As measured, Sn3HgCs2S8 (P212121) has a volume of 30.25 Å³/atom (293 K, diffraction). Calculations on Sn3HgCs2S8 [P2_12_12_1, No. 19] with r²SCAN+D3 yield a volume of 30.4 Å³ per atom.
With optB86b-vdW, we obtain for tetragonal AuCsI3 perovskite a formation energy of -0.73 eV per atom.
Experiment gives Ga2O3 (C2/m) a smallest direct gap of 4.9 eV (β, ARPES). With HSE06, we obtain for monoclinic gallia a computed least direct gap of 4.12 eV.
Experimentally, CaZnOS (P63mc) has a band gap of 3.7 eV (experimental value quoted from Sambrook et al. 2007). Calculations on calcium zinc oxysulfide (CaZnOS) [P6_3mc, No. 186] (r2SCAN-optimized structure) with HSE06 with spin-orbit coupling yield a computed least direct gap of 4.02 eV.
Calculations on orthoferrite YbFeO3 [Pnma] with r²SCAN+D4 yield a formation energy of -2.63 eV per atom.
In experiments on SnV3 (Pm-3n), the volume is 15.44 Å³/atom (diffraction). With BEEF-vdW, we obtain for A15 SnV3 a volume of 15.3 Å³ per atom.
When AlP (F-43m) is measured, the refractive index is 3.03 (near the band gap wavelength). Calculations on B3 aluminum monophosphide with HSE06 (remark: of the electrons alone, at long wavelengths) yield a refractive index of 2.69 and a birefringence of 0.000.
Calculations on calcium pyrotantalate (Ca2Ta2O7) [C2, No. 5] with GGA-PBEsol yield an electronic permittivity of 4.72.
In experiments on Ti2SnC (P63/mmc), the bulk modulus is 152 GPa (211 MAX phase, hexagonal, powder, 300 K, high-pressure synchrotron XRD in DAC). With MS2, we obtain for titanium tin carbide MAX phase a bulk modulus of 149 GPa.
Calculations on ZnBa2Si2O7 [C2/c, No. 15] with HSE06 yield a computed band gap of 5.89 eV.
Experimentally, RuO2 (P42/mnm) has a = 4.52, c = 3.12 Å (C4 (rutile) type). Calculations on rutile-type ruthenium oxide with RPBE yield a lattice constant a of 4.563 Å and a lattice constant c of 3.131 Å.
Experimentally, YVO4 (I41/amd) has a volume of 13.28 Å³/atom (diffraction). With HSE06, we obtain for YVO4 [I41/amd] a volume of 13.2 Å³ per atom.
In experiments on CaSe (Fm-3m), the zone-centre LO phonon is 220 cm⁻¹. Calculations on rock-salt calcium monoselenide [Fm-3m, No. 225] with r²SCAN+D4 yield a highest phonon at Γ with LO-TO splitting of 267 cm⁻¹ and a LO phonon at Γ of 267 cm⁻¹.
Experimentally, AlN (P63mc) has a volume of 10.43 Å³/atom (diffraction). With LAK, we obtain for AlN [F-43m] a volume of 10.5 Å³ per atom.
As measured, AlI3 (P21/c) has a formation enthalpy of -313.8 kJ/mol (298.15 K, evaluated thermochemical table). Calculations on AlI3 [P21/c] with HSEsol yield a formation energy of -0.75 eV per atom.
As measured, GdAlO3 (Pnma) has an ordered moment of 6.1 μB (for Gd, below 0.83 of the Néel temperature, neutron diffraction). With r²SCAN+rVV10, we obtain for gadolinium orthoaluminate perovskite [Pnma, No. 62] a spin moment of Gd of 6.86 μB.